{"formula": "SnNi₂La₂", "sg": "P4/mbm, no. 127", "xc": "DFT-r2SCAN", "volume [Å3/atom]": 22.5}
{"formula": "Sn₃Sb₆Te₁₁Se", "sg": "Cm, no. 8", "xc": "rev-vdW-DF2", "volume [Å3/atom]": 32.3}
{"formula": "RuCo3Ni3", "sg": "I4mm", "xc": "SevenNet-0 (machine-learned potential)", "volume [Å3/atom]": 11.3}
{"formula": "W₂TaTi", "sg": "F4̄3m, no. 216", "xc": "r2SCAN+SOC", "volume [Å3/atom]": 16.4}
{"formula": "Sr2AlIn", "sg": "Cm", "xc": "DFT-PBEsol", "volume [Å3/atom]": 37.5}
{"formula": "Sr2Pd3ZnAlGa3", "sg": "Cm", "xc": "DFT-PBEsol", "volume [Å3/atom]": 19.6}
{"formula": "SnRbCl₂I", "sg": "P2₁/m, no. 11", "xc": "DFT-HSE06", "volume [Å3/atom]": 39.1}
{"formula": "RbNbI6", "sg": "R-3", "xc": "PET-OMAD-S (machine-learned potential)", "volume [Å3/atom]": 38.5}
{"formula": "CsHBr₂", "sg": "I4/mcm, no. 140", "xc": "vdW-DF3-opt2", "volume [Å3/atom]": 33.3}
{"formula": "IrRbPoO₆", "sg": "P312, no. 149", "xc": "DFT-HSE06", "volume [Å3/atom]": 17.8}
{"formula": "CrErO₄", "sg": "I4₁/a, no. 88", "experiment": "CrErO4 (I41/amd): volume 12.89 Å³/atom (diffraction)", "xc": "MACE-MPA-0 (machine-learned potential)", "volume [Å3/atom]": 11.8}
{"formula": "Nb₅HfC₄", "sg": "C2/m, no. 12", "xc": "DFT-PBEsol", "volume [Å3/atom]": 13.1}